lutetium(III) sulfide (R-3m), +1% biaxial strain parallel to (0001)
functional: HSE06+D3
calculated lowest direct bandgap: 3.599 eV
harmonic mean of the directional hole effective masses: 0.798 mₑ
energy relative to the unstrained structure: 1.599 meV per atom
average in-plane normal stress (+ tensile, − compressive): 1.212 GPa

Al2SSe2 (Cc)
functional: HSE
calculated lowest direct bandgap: 3.719 eV
harmonic mean of the directional hole effective masses: 1.468 mₑ

AlAuBaF6 (P312), at 1.5 GPa
functional: HSE
calculated lowest direct bandgap: 3.439 eV

α-Bi2SeO5 (Aem2), +4.5% biaxial strain in the (010) plane
functional: HLE16
calculated lowest direct bandgap: 4.053 eV

CdPbTe2 (P-4m2)
functional: HSE
calculated lowest direct bandgap: 1.610 eV

caesium silver bismuth chloride double perovskite
functional: MS-B86bl
calculated lowest direct bandgap: 2.957 eV

PbAgTeF (P4/nmm)
functional: HSE
calculated lowest direct bandgap: 2.180 eV

ordered LiSn0.5Ge0.5S2 (Cm), -1% biaxial strain parallel to (100)
functional: LDA
calculated lowest direct bandgap: 2.042 eV

stannite-type CZSiS
functional: HSE
calculated lowest direct bandgap: 2.576 eV
measured: Cu2ZnSiS4 (wurtz-stannite, Pmn21): smallest direct gap 3.32 eV (300 K)

naphthalene (P2_1/c), at 0.5 GPa
functional: rVV10
calculated lowest direct bandgap: 2.980 eV
measured: C10H8 (P21/c) at ambient pressure: optical gap 3.9 eV (lowest singlet exciton)

BeNaSb (P4/nmm), constrained to the NaBeAs lattice
functional: r²SCAN
calculated lowest direct bandgap: 0.920 eV

orthorhombic magnesium silicon nitride, +0.8% [001] uniaxial strain
functional: r²SCAN
calculated lowest direct bandgap: 5.162 eV
measured: MgSiN2 (Pna21): smallest direct gap 6.35 eV (film, optical transmittance)

vacancy-ordered double perovskite cesium titanium(IV) iodide
functional: HSE
calculated lowest direct bandgap: 1.881 eV

Rb2CaMgAs2 (P-4m2)
functional: mBJ
calculated lowest direct bandgap: 2.319 eV

ZnAu2GeS2Se2 (Fmm2)
functional: HSE
remark: doubtful
calculated lowest direct bandgap: 0.230 eV

antifluorite dirubidium oxide (Fm-3m)
functional: GGA-PBEsol
calculated lowest direct bandgap: 2.213 eV

ordered Ga0.625Al0.375Te0.375Se0.625 (P3m1)
functional: r²SCAN+D3(BJ)
calculated lowest direct bandgap: 0.908 eV

RbAuTeSe2 (C2/c), on the lattice of CsAuTeSe2
functional: HSE
calculated lowest direct bandgap: 1.632 eV

ZnSi2O5 (C2/c)
functional: GW (G0W0 from r²SCAN)
calculated lowest direct bandgap: 6.617 eV

barium titanium oxide (Amm2)
functional: AK13
calculated lowest direct bandgap: 3.102 eV
measured: BaTiO3 (tetragonal, P4mm): smallest direct gap 3.13 eV (single crystal, 298 K, from k^2 extrapolation, optical absorption edge)

NbCuO3 (C2/m), +3% [100] uniaxial strain
functional: DD-r²SCANH
calculated lowest direct bandgap: 2.601 eV
measured: unstrained NbCuO3 (C2/m): smallest direct gap 2.09 eV (powder, diffuse reflectance)

HfK2HF5 (Amm2), at 4 GPa
functional: LDA
calculated lowest direct bandgap: 5.163 eV

C18H14O2Se2 (P-1)
functional: r²SCAN+rVV10+SOC
calculated lowest direct bandgap: 1.104 eV

Cd5S3Te2 (Imm2)
functional: HSE
calculated lowest direct bandgap: 1.124 eV